## tetragonal CaAu$_{4}$ZnIn (I$\bar{4}$m2)
r²SCAN results
cell volume per atom: 19.4 Å3/atom

## monoclinic Ca$_{2}$ZnMn$_{2}$(CN$_{2}$)$_{5}$ (C2/m)
r2SCANh results
calculated band gap E$_{g}$: 3.63 eV

## Ni2SnTe2Se (P21)
r²SCAN results
cell volume per atom: 20.2 Å3/atom

## cubic Ce$_{3}$Ni$_{3}$Sb$_{4}$ (I$\bar{4}$3d)
r2SCAN+rVV10 results
cell volume per atom: 21.1 Å3/atom

## triclinic Gd$_{7}$Cu$_{16}$MgO$_{32}$ (P1)
r2SCAN+U results
incompressibility: 163 GPa

## TiSi2N4 (P-3m1)
r2SCAN+rVV10 results
enthalpy of formation: -1.39 eV per atom

## 2H-MoTe2 (P63/mmc)
r2SCAN+rVV10 results
enthalpy of formation: -0.30 eV per atom
expt.: MoTe2 (P21/m): formation enthalpy = -84 kJ/mol, or -0.2902 eV/atom (powder, 298.15 K, quoted from O'Hare and Hope)

## HfB4O8 (Pnma)
HSE results
net magnetic moment μ: 0.00 Bohr magnetons per atom

## trigonal Sr$_{8}$Mn$_{7}$VSe$_{8}$O$_{48}$ (P312)
r2SCAN+U results
calculated density: 4.65 g cm⁻³
energy relative to the most stable decomposition products: 88 meV per atom

## tetragonal Cs$_{2}$CaSiTe$_{4}$ (I$\bar{4}$2m)
r2SCAN+rVV10 results
net magnetic moment μ: 0.00 Bohr magnetons per atom

## Nb2 O8 Rb1 Ta1 (C2/c), (100) surface
r2SCAN+rVV10 results
electron affinity (semilocal DFT): -0.27 eV
semilocal IP: 3.64 eV

## TaCoGe (Pnma)
r²SCAN results
net magnetic moment μ: 0.00 Bohr magnetons per atom

## Ca3LaAs3 (R3c)
HSE results
calculated band gap E$_{g}$: 1.03 eV

## Li2NiO3 (Fddd)
r2SCAN+U results
shear elastic modulus: 95 GPa
elastic modulus: 232 GPa

## tetragonal ZrZnAlGe (I$\bar{4}$m2), (001)-oriented surface
r²SCAN results
surface formation energy: 1.32 J/m^2

## tetragonal Ba$_{3}$GeO$_{5}$ (I4/mcm)
HSE results
calculated min. direct gap: 4.55 eV

## tetragonal Ta$_{3}$Nb$_{2}$S$_{2}$ (I4/mmm)
GGA-PBEsol results
shear elastic modulus: 74 GPa
elastic modulus: 190 GPa

## orthorhombic Ba$_{4}$GeO (Cmcm), (100)-oriented surface
r²SCAN results
surface formation energy: 0.25 J/m^2

## tetragonal NaLi$_{2}$Sc$_{5}$Co$_{4}$ (P4/mmm)
r²SCAN results
remark: the magnetic order is undecided
largest local moment: 1.24 Bohr magnetons
μ_0M_s: 0.07 T
abs(P(E$_{F}$)): 16 %
magnetic energy difference ΔE = E$_{other}$ − E$_{FM}$ (lowest-energy other order): 0.0 meV per magnetic atom

## monoclinic Na$_{4}$CuSc$_{2}$In$_{3}$ZrS$_{12}$ (P2$_{1}$/m), (101)-oriented surface
r2SCAN+rVV10 results
surface formation energy: 0.51 J/m^2

## hexagonal Ta$_{4}$Mo$_{3}$PtC$_{2}$N$_{4}$ (P$\bar{6}$m2)
GGA-PBEsol results
calculated density: 13.62 g cm⁻³
energy relative to the most stable decomposition products: 116 meV per atom
DOS at E$_{F}$: 0.52 per eV per atom

## half-Heusler TiCoSb
r2SCAN+rVV10 results
net magnetic moment μ: 0.00 Bohr magnetons per atom

## orthorhombic LaWN$_{3}$ (Pna2$_{1}$)
HSE results
calculated min. direct gap: 1.51 eV
calculated E$_{g}$^SOC: 1.51 eV
calculated density: 9.45 g cm⁻³
energy relative to the most stable decomposition products: 6 meV per atom
expt.: LaWN3 (R3c): smallest direct gap = 2.2 eV (powder), band gap = 1.2 eV (powder)

## tetragonal Ba$_{4}$Zn$_{2}$O (I4/mmm)
r²SCAN results
cell volume per atom: 35.0 Å3/atom

## orthorhombic RbZn$_{3}$GaS$_{5}$ (P222$_{1}$), phosphorus atom occupying a sulfur lattice site (P$_\text{S}$)
the study of a defect (r2SCAN, along one configuration coordinate) results
HR factor of the defect: 26.4

## trigonal Hf$_{3}$ZrAsN$_{4}$Te (P3m1)
r²SCAN results
calculated band gap E$_{g}$: 0.00 eV

## monoclinic Cu$_{2}$AuO$_{4}$ (C2/c), (100)-oriented surface
r2SCAN+U+rVV10 results
surface formation energy: 1.50 J/m^2

## cubic La$_{2}$MgGeO$_{6}$ (Fm$\bar{3}$m)
r²SCAN results
enthalpy of formation: -3.09 eV per atom

## CsBa2ReO6 (P21/c)
r²SCAN results
shear elastic modulus: 25 GPa
elastic modulus: 68 GPa

## orthorhombic U$_{3}$As$_{5}$S (Pmmn)
r²SCAN results
calculated density: 9.53 g cm⁻³
energy relative to the most stable decomposition products: 20 meV per atom
atomization energy per atom: 4.81 eV per atom
DOS at E$_{F}$: 0.49 per eV per atom

## Li4Ta4O9 (P-31m)
r²SCAN results
calculated band gap E$_{g}$: 0.65 eV

## orthorhombic Y$_{3}$SiN (Cmcm)
a learned potential, on a structure that the potential relaxed and DFT didn't results
MLIP-relaxed volume (no DFT relaxation): 20.57 Å3/atom
energy of formation ΔE$_{f}$ from a machine-learned interatomic potential at the geometry optimized with that potential rather than DFT: -1.098 eV per atom
ML-potential decomposition energy (negative if stable, structure relaxed by the potential and not by DFT): 94 meV per atom